According to HSE, InHf₃P (No. 63) has a calculated band gap of 0.00 eV.

According to r²SCAN, PbFrCO₃F (112̄0) (No. 187) (13.5 Å thick) (remark: doubtful: the cells may differ in a second way, such as a distortion that only some of them made, so their differences needn't come from the stated change) has a calculated band gap of 3.85 eV.

At the MS1 level, the (100) surface of CdHg2S3 (Cmc21) (12.4 Å film) shows a calculated band gap of 1.39 eV.

According to LAK, Sr2OsRhO6 (R-3) has a calculated band gap of 0.43 eV.

At the HSE level, NbTi₂Ge₆ (0 0 1) (No. 21) (13.5 Å thick) shows a calculated band gap of 0.00 eV.

According to HSE, Cs2AuH5 (I4mm) has a calculated band gap of 2.33 eV.

According to HSE, WCaO₄ (1 0 0) (No. 141) (3.7 Å thick) has a calculated band gap of 6.15 eV.

At the N12 level, Ti₂ZrSiO₈ (No. 65) shows a calculated band gap of 1.83 eV.

At the HISS+SOC level, the (001) surface of Zr2MoSi6 (C222) (20.0 Å film) shows a calculated band gap of 0.00 eV.

At the GGA-PBEsol level, Ti₆NO₂ (112̄0) (No. 162) (7.7 Å thick) shows a calculated band gap of 0.00 eV.

According to HSE, ZnRu₂Y₃ (1 0 1) (No. 123) (12.9 Å thick) has a calculated band gap of 0.00 eV.

At the HSE level, Sn₃Au₂ (0001) (No. 194) (13.1 Å thick) shows a calculated band gap of 0.00 eV.

At the PBEsol+D3(BJ) level, Sn₂GeSi (1 1 0) (No. 122) (film thickness: 6.4 Å, termination: H) shows a calculated band gap of 1.14 eV.

At the HSE level, a (110)-oriented film of InCuAgHf (thickness ~14 Å, Au replacing the outermost Ag atoms) shows a calculated band gap of 0.00 eV.

According to WC, NaCs₃Te₄ (0 1 0) (No. 71) (9.7 Å thick) has a calculated band gap of 0.00 eV.

According to r²SCAN+rVV10, the (010) surface of Li2PtO3 (C2/m) (13.5 Å film) has a calculated band gap of 0.00 eV. Experiment gives bulk Li2PtO3 (C2/m) a band gap of 2.3 eV (UV-visible reflectance).